Calculated properties

vdW-DF2 gives InBr3 in C2/m a cell parameter a of 7.025 angstrom, a b lattice parameter of 12.151 angstrom, a c of 6.891 angstrom and a lattice parameter β of 109.37 degrees. In the lab, it shows a = 6.646, b = 11.641, c = 6.633 Å (diffraction, on the paper's own axes). DFT-PBEsol predicts that aragonite-type strontium carbonate has a cell parameter a of 5.958 angstrom, a b lattice parameter of 5.090 angstrom and a c of 8.389 angstrom. In the lab, it shows a = 6.02, b = 5.093, c = 8.376 Å (diffraction, on the paper's own axes). PBE+D3 predicts that MnP-type rhodium germanide has a cell parameter a of 5.691 angstrom, a b lattice parameter of 3.232 angstrom and a c of 6.486 angstrom. When RhGe (Pnma) is measured, a = 5.7, b = 3.25, c = 6.48 Å (diffraction, on the paper's own axes). PBE0 predicts that FePS3 in C2/m has a cell parameter a of 5.962 angstrom, a b lattice parameter of 10.355 angstrom, a c of 7.552 angstrom and a lattice parameter β of 105.51 degrees. When it is measured, a = 5.947, b = 10.3, c = 6.722 Å (monoclinic C2/m layered, diffraction, on the paper's own axes). rVV10 predicts that rock-salt LaSb in Fm-3m has a cell parameter a of 6.591 angstrom. Experiment gives LaSb (Fm-3m) a = 6.48 Å (NaCl type (B1)). B3LYP gives CsAg5Te3 in No. 136 a cell parameter a of 15.371 angstrom and a c of 4.848 angstrom. Experimentally, it has a = 14.67, c = 4.6 Å. r2SCAN+D4 predicts that orthorhombic ZnGeN2 in Pna21 has a cell parameter a of 5.431 angstrom, a b lattice parameter of 6.406 angstrom and a c of 5.172 angstrom. Experiment gives it a = 6.45, b = 5.462, c = 5.193 Å (ordered orthorhombic, wurtzite-derived, powder X-ray diffraction, on the paper's own axes). r2SCAN+D3 gives xenotime thulium phosphate a cell parameter a of 6.780 angstrom and a c of 5.938 angstrom. In experiments on it, a = 6.829, c = 5.98 Å (diffraction). DFT-HSE06 predicts that NaCl-type thorium monosulfide has a cell parameter a of 5.687 angstrom. Measurements on ThS (Fm-3m) find a = 5.68 Å (rock-salt). optB88-vdW predicts that A15 V3Ge in Pm-3n has a cell parameter a of 4.751 angstrom. As measured, V3Ge (Pm-3n) has a = 4.759 Å (β-W type). revTPSS predicts that alpha-MnS in Fm-3m has a cell parameter a of 5.122 angstrom. Experimentally, it has a = 5.233 Å (α, NaCl type). DFT-PBEsol gives cubic GeTe in Fm-3m a cell parameter a of 5.907 angstrom. In the lab, GeTe (Fm-3m) shows a = 6.012 Å (β, cubic). OFR2 predicts that D022 TaPd3 in No. 139 has a cell parameter a of 3.880 angstrom and a c of 7.959 angstrom. In experiments on it, a = 3.88, c = 7.978 Å (D022). AM05 gives LuAg2 in No. 139 a cell parameter a of 3.602 angstrom and a c of 9.055 angstrom. Experiment gives it a = 3.628, c = 9.113 Å (MoSi2 type). MS2 predicts that chalcopyrite copper gallium telluride in No. 122 has a cell parameter a of 5.984 angstrom and a c of 11.945 angstrom. As measured, CuGaTe2 (I-42d) has a = 5.99, c = 11.9 Å. AM05 gives Ni3Sn-type lanthanum trialuminide a cell parameter a of 6.597 angstrom and a c of 4.587 angstrom. Experiment gives LaAl3 (P63/mmc) a = 6.662, c = 4.609 Å (powder, X-ray diffraction). DFT-r2SCAN gives Heusler Ni2TiGa a cell parameter a of 5.833 angstrom. In the lab, it shows a = 5.88 Å (diffraction). optB86b-vdW gives Fe7C3 in Pnma a cell parameter a of 4.485 angstrom, a b lattice parameter of 6.806 angstrom and a c of 11.646 angstrom. Experimentally, it has a = 4.537, b = 6.892, c = 11.913 Å (diffraction, on the paper's own axes). DFT-PBEsol gives Cs2AgVS4 in Fddd a cell parameter a of 5.720 angstrom, a b lattice parameter of 13.947 angstrom and a c of 23.974 angstrom. Experimentally, it has a = 5.846, b = 13.943, c = 24.241 Å (diffraction, on the paper's own axes). r2SCAN0 gives Tl2TeI6 in No. 14 a cell parameter a of 7.865 angstrom, a b lattice parameter of 8.555 angstrom, a c of 13.707 angstrom and a lattice parameter β of 124.35 degrees. When it is measured, a = 7.765, b = 8.174, c = 13.756 Å (X-ray powder diffraction, on the paper's own axes). revPBE predicts that CeIr2 in Fd-3m has a cell parameter a of 7.653 angstrom. In the lab, it shows a = 7.571 Å (C15 Cu2Mg type). DFT (LDA) predicts that rutile tin dioxide in No. 136 has a cell parameter a of 4.723 angstrom and a c of 3.190 angstrom. As measured, SnO2 (P42/mnm) has a = 4.72, c = 3.18 Å (powder, room-temperature XRD). r2SCAN+D4 predicts that tetragonal thallium monoselenide has a cell parameter a of 8.141 angstrom and a c of 7.115 angstrom. As measured, it has a = 8.036, c = 7.014 Å (TlSe type (tI16)). B3LYP gives Cr3Si-type triniobium aluminide a cell parameter a of 5.208 angstrom. Experiment gives it a = 5.18 Å (24.2 at.% Al). SCAN predicts that alpha-sodium tetraborate in No. 2 has a cell parameter a of 6.486 angstrom, a b lattice parameter of 8.576 angstrom, a c of 10.402 angstrom, a unit cell angle ∠(b, c) of 93.13 degrees, a lattice parameter β of 94.82 degrees and a unit cell angle ∠(a, b) of 90.59 degrees. DFT-HSE06 gives Heusler Rh2CuSn in No. 225 a cell parameter a of 6.144 angstrom. Experimentally, Rh2CuSn (Fm-3m) has a = 6.146 Å (L21 Heusler, powder, 298 K). revPBE+D3 predicts that AgVO2(IO3)2 in Pccn has a cell parameter a of 10.803 angstrom, a b lattice parameter of 17.511 angstrom and a c of 14.186 angstrom. DFT-r2SCAN gives PbFe12O19 in P63/mmc a cell parameter a of 5.863 angstrom and a c of 22.983 angstrom. Measurements on it find a = 5.889, c = 23.11 Å (magnetoplumbite). r2SCAN0 predicts that tetragonal lead titanate has a cell parameter a of 3.818 angstrom and a c of 4.475 angstrom. In experiments on PbTiO3 (P4mm), a = 3.889 Å (macedonite, tetragonal). DFT-PBE predicts that Cr2N in P-31m has a cell parameter a of 4.774 angstrom and a c of 4.462 angstrom. Experimentally, it has a = 4.759 Å (hexagonal). DFT-PBE predicts that L21 Fe2VSn has a cell parameter a of 6.017 angstrom. Experimentally, it has a = 5.959 Å (diffraction). B3LYP gives aragonite calcium carbonate a cell parameter a of 5.835 angstrom, a b lattice parameter of 4.998 angstrom and a c of 8.017 angstrom. As measured, it has a = 5.74, b = 4.961, c = 7.967 Å (diffraction, on the paper's own axes).